Computed values

Rh2O3(II)-type In₂O₃ ((010) biaxial strain, ε = -1.5%) was studied in HSE06, where its volume per atom equals 12.1 Å³/atom. In experiments on unstrained In2O3 (R-3c), the volume is 12.61 Å³/atom (diffraction).

Within HSE06+D3, Li₂HfBr₆ (P-31m, No. 162) is found to have a lowest optical phonon frequency at Γ (imaginary shown as negative) of 61.02 cm^-1.

Within vdW-DF2, Mg₂PbSiSb₄ (I-4, No. 82) ((001) biaxial strain, ε = -0.8%) is found to have a volume per atom of 36.3 Å³/atom.

TiCu₇ (Fm-3m, No. 225) was studied in r²SCAN+rVV10, where its formation energy from the elements equals 0.10 eV atom⁻¹.

Within MACE-MPA-0 (machine-learned potential), AlB2 (P6/mmm) (+1% uniaxial strain along [0001]) is found to have a lowest optical phonon frequency at Γ (imaginary shown as negative) of 243.4 cm^-1.

ordered TcAs₁.₅P₂.₅ (P1, No. 1) was studied in PBEsol, where its volume per atom equals 16.9 Å³/atom.

Within SG4, NaLi2As (R3m) (remark: doubtful: the gap is so narrow that the bands may be inverted) is found to have a m_h* (harmonic average over directions) of 0.182 m_e.

zinc-blende AlAs (F-43m, No. 216) ((111) biaxial strain, ε = +2%) was studied in r²SCAN, where its cell parameter a equals 5.737 Å, its density ρ equals 3.587 g/cc, its average distance from each atom to its closest neighbor equals 2.462 Å, its minimum distance from As to its nearest neighbors equals 2.462 Å, its first-shell As bond distance (max.) equals 2.492 Å and its ε_zz (z normal to the (111) plane) equals -0.931 %. In the lab, unstrained AlAs (F-43m) shows a = 5.66 Å (298 K). In the lab, unstrained AlAs (zincblende, F-43m) shows a density of 3.76 g/cm³ (calculated from lattice parameter).

Within rVV10, WOF₃ (Cmcm, No. 63) ((100) biaxial strain, ε = +1.6%) is found to have a lowest optical phonon frequency at Γ (imaginary shown as negative) of 92.07 cm^-1.

PtZn₂Cu (Cmmm, No. 65) was studied in MS2, where its volume per atom equals 13.2 Å³/atom.

BaMg2O3 (Immm) was studied in MS1, where its formation energy from the elements equals -2.74 eV atom⁻¹.

Within N12, YCuOSe (P4/nmm, No. 129) (at a pressure of 7.5 GPa) (remark: without LO-TO splitting) is found to have a top zone-centre optical mode of 555 cm^-1.

ordered SnPtS₃Te₀.₅Se₀.₅ (Cm, No. 8) was studied in vdW-DF2 (remark: doubtful: it includes the strain energy of another functional's geometry), where its ΔE_mix vs. P3m1 SnPtS₃Se and P3m1 SnPtS₃Te equals -1.559 meV/atom.

TaMoCo₄ (F-43m, No. 216) was studied in SevenNet-l3i5 (machine-learned potential), where its polycrystalline P-wave velocity equals 5.542 km/s, its S-wave velocity of the polycrystalline material equals 2.867 km/s and its Debye temperature from elastic wave velocities equals 413.0 K.

RbK3Tl2I6 (C2) was studied in SOGGA (remark: doubtful), where its average electron effective mass equals 0.39 m_e.

Within PBEsol, NbTi₃N₄ (Pmmm, No. 47) is found to have a density of states within about 0.2 eV of the Fermi energy of 0.397 states/eV per atom, a polycrystalline shear modulus in the Voigt-Reuss-Hill approximation of 199.0 GPa, a VRH Young's modulus of 491.5 GPa, a Poisson's ratio from the Hill-averaged bulk and shear moduli of 0.235, a polycrystalline P-wave velocity of 9.540 km/s and a S-wave velocity of the polycrystalline material of 5.614 km/s.

Within PBEsol, TaNS (C2/m, No. 12) (remark: doubtful: it relaxed to a cell whose proportions differ from the given one's by over 8%) is found to have an average electron effective mass of 1.05 m_e.

Within GAM, RbO2Cl (C2/c) is found to have a m_h* (harmonic average over directions) of 3.945 m_e.

Within LDA, Pb₂BiNbO₆ (C2/m, No. 12) is found to have a m_h* (harmonic average over directions) of 0.493 m_e.

V₄Cr (R-3m, No. 166) (at a pressure of 12 GPa) was studied in r²SCAN+SOC, where its density of states within about 0.2 eV of the Fermi energy equals 1.249 states/eV per atom.

NiCo₂Ga₃ (P4/mmm, No. 123) was studied in PBEsol, where its elastic stiffness coefficient c33 equals 207.7 GPa, its elastic stiffness coefficient c44 equals 113.8 GPa, its Poisson's ratio from the Hill-averaged bulk and shear moduli equals 0.346, its polycrystalline P-wave velocity equals 5.509 km/s, its S-wave velocity of the polycrystalline material equals 2.671 km/s and its Debye temperature from elastic wave velocities equals 394.7 K.

TaNbC (Cm, No. 8) was studied in PBEsol, where its formation energy from the elements equals -0.59 eV atom⁻¹.

Hg₂Zn (P-3m1, No. 164) was studied in HSE06, where its lowest optical phonon frequency at Γ (imaginary shown as negative) equals 33.61 cm^-1.

Within WC, TiIrAs (P-62m, No. 189) (remark: doubtful: it includes the strain energy of another functional's geometry) is found to have a formation energy from the elements of -0.68 eV atom⁻¹.